Computed values

- NiCr$_{2}$SnO$_{6}$ (R3, #146): HSE06 largest atomic spin magnetic moment 2.905 Bohr magnetons
- MoZrTi2O8 (P422): r2SCAN largest atomic spin magnetic moment 1.659 Bohr magnetons, 50th-percentile optical transition energy 6.293 eV
- FeGe2F6 (P-1), -3% biaxial strain in the (001) plane: optPBE-vdW largest atomic spin magnetic moment 3.646 Bohr magnetons
- Co$_{6}$SnO$_{8}$ (I4/mmm, #139): r2SCAN largest atomic spin magnetic moment 2.530 Bohr magnetons
- CaInVF$_{6}$ (P312, #149), -1% uniaxial strain along [0001]: HSE06 largest atomic spin magnetic moment 1.867 Bohr magnetons, elastic strain energy 0.580 meV per atom, uniaxial stress σ (positive in tension) -0.257 GPa
- CsErO$_{2}$ (R-3m, #166), on the lattice of CsScO2: PBEsol largest atomic spin magnetic moment 2.861 Bohr magnetons
- Ba2LaRuO6 (R-3, no. 148), uniaxial ε_[0001] = +3%, ε⊥ = 0: r2SCAN largest atomic spin magnetic moment 2.109 Bohr magnetons, uniaxial stress σ (positive in tension) 4.545 GPa [observed: unstrained Ba2LaRuO6 (P-1): ordered moment 1.96 μB (powder, for Ru, neutron diffraction)]
- BaCu$_{3}$O$_{4}$ (Cmmm, #65), +0.75% uniaxial strain along [001]: r2SCAN-L (remark: doubtful) largest atomic spin magnetic moment 0.475 Bohr magnetons
- Ca$_{2}$MnBiO$_{6}$ (C2/m, #12), -2.4% uniaxial strain along [010], other dimensions held: HSE06 largest atomic spin magnetic moment 3.149 Bohr magnetons
- Ni$_{3}$Ag (Pm-3m, #221): PBEsol largest atomic spin magnetic moment 0.508 Bohr magnetons, Voigt-Reuss-Hill Poisson ratio ν$_{VRH}$ 0.316, v$_{L}$ (polycrystal) 5.459 km s⁻¹, polycrystalline shear wave velocity 2.831 km s⁻¹, θ$_{D}$ from elastic constants 412.9 K
- CaCoF$_{6}$ (R-3m, #166), on the lattice of BaCoF6: LDA+U largest atomic spin magnetic moment 3.484 Bohr magnetons
- beta-CrPO4 (Cmcm), spins alternating (010) planes: mBJ largest atomic spin magnetic moment 2.752 Bohr magnetons [observed: CrPO4 (Cmcm): ordered moment 2.55 μB (for Cr, 5 K, powder neutron diffraction)]
- NaInMoF$_{6}$ (P312, #149), on the lattice of NaInTiF6: TASK largest atomic spin magnetic moment 1.913 Bohr magnetons
- La$_{6}$IrO$_{12}$ (R-3, #148), +1% biaxial strain in the (0001) plane: HSE06 (remark: doubtful: the run may have ended in a false, metastable or unconverged electronic or spin state) largest atomic spin magnetic moment 0.610 Bohr magnetons, 50th-percentile optical transition energy 6.482 eV
- MgCu$_{2}$F$_{6}$ (P-31m, #162): HSE06 largest atomic spin magnetic moment 0.856 Bohr magnetons
- Ba$_{3}$Ni$_{2}$O$_{6}$ (I4/mmm, #139), -2.4% biaxial strain in the (100) plane: HSE06 largest atomic spin magnetic moment 1.225 Bohr magnetons
- FeRbCl3 (Pm-3m, #221): PBEsol+SOC largest atomic spin magnetic moment 3.343 Bohr magnetons, maximum absolute local orbital moment 0.262 Bohr magnetons [observed: FeRbCl3 (P63/mmc): ordered moment 2 μB (for Fe, 1.6 K, neutron powder diffraction)]
- 1T-Li$_{2}$NiO$_{2}$, spins up-up-down: PBEsol+U largest atomic spin magnetic moment 1.730 Bohr magnetons, relative energy E$_{rel}$ (ferromagnetic start = 0) 9.328 meV per Ni atom
- Sr$_{2}$Cu$_{2}$CoO$_{2}$S$_{2}$ (I4/mmm, #139): HSE06 largest atomic spin magnetic moment 2.427 Bohr magnetons [observed: ordered moment 3.81 μB (for Co, powder neutron diffraction)]
- InFeIr2 (Fm-3m): r2SCAN largest atomic spin magnetic moment 3.412 Bohr magnetons
- Ag$_{2}$CoSnS$_{4}$ (I-4, #82): optB88-vdW largest atomic spin magnetic moment 1.916 Bohr magnetons
- SrCo2NiF8 (P2/m): HSE06 (remark: not the ground state) largest atomic spin magnetic moment 2.720 Bohr magnetons
- Pd$_{3}$Co$_{2}$In$_{2}$ (C2/m, #12), -3% biaxial strain in the (100) plane: PBEsol+SOC largest atomic spin magnetic moment 1.460 Bohr magnetons, maximum absolute local orbital moment 0.083 Bohr magnetons
- MnAl2 (P4/mmm), spins parallel: LDA (remark: doubtful) largest atomic spin magnetic moment 0.611 Bohr magnetons